Q: What does r2SCAN+rVV10 give for TeOBr4 (I4/m)?
A: The atomic volume is 26.8 Å³/atom.

Q: What does mBEEF give for Al3BNP3 (Cm, #8) (remark: doubtful: it includes the strain energy of another functional's geometry)?
A: The formation energy is -0.52 eV per atom.

Q: What does PET-OMat-S (machine-learned potential) give for Pd2Ge (P63/mmc)?
A: The formation energy is -0.41 eV per atom.

Task: estimate the MACE-MPA-0 (machine-learned potential) result for VGa4 (Im-3m, #229).
Answer: atomic volume 19.1 Å³/atom

Task: estimate the r2SCAN meta-GGA result for blue gold (AuIn2) (remark: doubtful: the k-mesh, or the interpolation on it, may be too coarse).
Answer: density of states N(E) averaged over approximately E_F ± 0.2 eV 0.330 states/eV per atom and Fermi-surface average of v_F 12.17 10⁵ m/s

Task: estimate the PBEsol+U+SOC result for ErNiAs (F-43m).
Answer: total magnetic moment per atom 0.95 Bohr magnetons per atom

Task: estimate the SevenNet-l3i5 (machine-learned potential) result for Li2CdSiS2Se2 (Pm, #6).
Answer: Voigt–Reuss–Hill shear modulus 14.83 GPa, Young's modulus (Voigt–Reuss–Hill average) 39.12 GPa, maximum zone-centre phonon frequency ω_max of the modelled cell 489.2 1/cm, relative energy vs. Fmm2 ordering 0.731 meV atom⁻¹, ν_H 0.319 and longitudinal acoustic velocity (polycrystalline average) 4.040 km/s

Task: estimate the GGA-PBEsol result for NbGeO4 (I-4, #82).
Answer: atomic volume 22.8 Å³/atom

Task: estimate the SCAN+rVV10 result for MnMgGe (I4mm).
Answer: density of states N(E) averaged over approximately E_F ± 0.2 eV 0.608 states/eV per atom, Fermi-surface average of v_F 4.742 10⁵ m/s, degree of spin polarisation around E_F -56.11 % and maximum spin magnetic moment on a single atom 3.182 μ_B
Experimentally, MnMgGe (P4/nmm) has an ordered moment of 3.3 μB (for Mn, give or take 0.1, if the moments lie in the basal plane, at 2 K, by neutron diffraction).

Q: What does BEEF-vdW give for TaSnSe2 (P6_3/mmc, #194)?
A: The atomic volume is 24.5 Å³/atom.

Q: What does vdW-DF-cx give for CdZn2S2Se (R3m, #160)?
A: The bulk modulus is 63 GPa.

Task: estimate the HSE06 hybrid DFT result for Cu2In2Te3S (C2, #5) (ε = +2.4% along [001], all other strain components zero).
Answer: theoretical band gap 0.97 eV

Q: What does DD-RSH-CAM give for C3H6Cl6Si3 (P-1, #2) (at 0.5 GPa)?
A: The theoretical lowest direct bandgap is 8.760 eV.

Task: estimate the MACE-MPA-0 (machine-learned potential) result for Sc3In5 (Cmmm, #65).
Answer: formation energy -0.36 eV per atom

Task: estimate the HISS result for Pb2Zn5S7 (R3m, #160).
Answer: conduction-band effective mass 1.04 m_0

Q: What does rev-vdW-DF2 give for In3Se2S (P3m1, #156) (at 3 GPa)?
A: The Voigt–Reuss–Hill shear modulus is 20.28 GPa, the Young's modulus (Voigt–Reuss–Hill average) is 53.15 GPa, the elastic modulus C11 is 79.95 GPa, the elastic modulus C12 is 33.95 GPa and the elastic modulus C13 is 30.55 GPa.

Task: estimate the HSE06 hybrid DFT result for Si3GeC6 (Cm, #8) (under uniaxial strain of -2.4% in the [100] direction).
Answer: theoretical band gap 1.25 eV

Q: What does GGA-PBEsol give for Cd2Hg2Te3S (P1, #1) (remark: doubtful: it relaxed to a cell whose proportions differ from the given one's by over 8%)?
A: The bulk modulus is 45 GPa.

Q: What does rVV10 give for C10H6As4O4 (Fmmm, #69)?
A: The softest optical mode frequency at q = 0 (negative if unstable) is -25.29 1/cm.

Q: What does GGA-PBEsol give for IrCuAl2 (Cmme, #67)?
A: The atomic volume is 13.2 Å³/atom.

Q: What does GGA-PBEsol give for CoCu2 (P-3m1, #164) (-3% (0001) biaxial strain)?
A: The total magnetic moment per atom is 0.46 Bohr magnetons per atom.

Task: estimate the r2SCAN meta-GGA result for CaNi2Sb2 (I4/mmm) (on the lattice of SrNi2Sb2).
Answer: theoretical band gap 0.00 eV

Q: What does PBEsol+DMFT give for CoPd2PtNi4 (P4/mmm, #123)?
A: The largest persistent d-electron local moment in the paramagnet is 1.744 μ_B and the maximum equal-time d-shell moment is 1.935 μ_B.

Q: What does MACE-MPA-0 (machine-learned potential) give for FeIr4AgGa2 (P4/mmm, #123) (remark: doubtful: it relaxed to a cell whose proportions differ from the given one's by over 8%)?
A: The atomic volume is 14.6 Å³/atom.

Task: estimate the DFT-LDA result for Sc2MnMoO6 (R3) (remark: doubtful: the run may have ended in a false, metastable or unconverged electronic or spin state).
Answer: density of states N(E) averaged over approximately E_F ± 0.2 eV 0.763 states/eV per atom, degree of spin polarisation around E_F 5.46 % and maximum spin magnetic moment on a single atom 4.072 μ_B

Q: What does MACE-MPA-0 (machine-learned potential) give for W2B3 (Cmcm, #63) (remark: without LO-TO splitting)?
A: The highest optical phonon frequency at Γ is 798 1/cm.

Task: estimate the SevenNet-0 (machine-learned potential) result for Fe8Pd3Pt2Ni3 (Amm2, #38).
Answer: bulk modulus 118 GPa

Task: estimate the GAM result for Nb4VCo5 (P4/mmm).
Answer: atomic volume 13.7 Å³/atom

Task: estimate the GGA-PBEsol result for Cu3In4 (C2/m, #12).
Answer: average nearest-neighbor distance at the 8-coordinate Cu site 2.665 angstrom

Task: estimate the HSE06+D3(BJ) result for Te4As3PO2 (Cm, #8).
Answer: theoretical band gap 0.79 eV

Task: estimate the PET-OMAD-S+D3(BJ) (machine-learned potential) result for Mg3Zn3Se4Te2 (P3m1, #156).
Answer: elastic modulus C44 9.01 GPa, ν_H 0.372, longitudinal acoustic velocity (polycrystalline average) 3.957 km/s, transverse acoustic velocity v_T in polycrystalline form 1.789 km/s and Debye temperature Θ_D from the average sound velocity 204.5 K

Q: What does PBEsol+SOC give for HfPdCo (I4mm, #107)?
A: The total magnetic moment per atom is 0.33 Bohr magnetons per atom.